DFT results

Al2 O10 Ti1 V2 (P-1) was studied in r2SCAN+U, where its calculated min. direct gap equals 3.54 eV.

Within DFT-HSE06, Ba4 Ca1 Co2 N4 (P21/c) is found to have a calculated min. direct gap of 1.06 eV.

Ga4 P4 S1 Zn1 (R3m) was studied in DFT-HSE06, where its calculated min. direct gap equals 2.19 eV.

Within DFT-HSE06, B2 S4 W1 (P3m1) is found to have a calculated min. direct gap of 2.67 eV and a calculated energy gap including spin-orbit interaction of 1.97 eV.

As2 Be3 Si1 Te2 (Cmm2) was studied in DFT-HSE06, where its calculated min. direct gap equals 1.02 eV.

ordered Hg0.5Zn0.5I2 (I41cd) was studied in DFT-HSE06, where its calculated min. direct gap equals 2.73 eV.

H4 K2 Pt1 (P4/mmm) was studied in DFT-HSE06, where its calculated min. direct gap equals 2.30 eV.

Cl2 Na1 Tl1 (R-3m) was studied in DFT-HSE06, where its calculated min. direct gap equals 4.57 eV.

chalcopyrite MgSiN2 was studied in r2SCANh, where its calculated min. direct gap equals 5.00 eV, its calculated density equals 3.18 g/cm³ and its formation energy ΔEcp relative to the most competing phases equals 34 meV/atom. Experiment gives MgSiN2 (Pna21) a smallest direct gap of 6.35 eV (film, optical transmittance) and a density of 3140 kg/m³ (ceramic, 300 K).

Within DFT-HSE06, Mg1 P3 Te1 (P21) is found to have a calculated min. direct gap of 0.89 eV and a calculated energy gap including spin-orbit interaction of 0.89 eV.

Sb2 Te3 (C2/m) was studied in DFT-HSE06, where its calculated min. direct gap equals 0.78 eV.

Al2 C1 S1 (P-3m1) was studied in DFT-HSE06, where its calculated min. direct gap equals 4.13 eV, its calculated density equals 2.45 g/cm³ and its formation energy ΔEcp relative to the most competing phases equals -39 meV/atom.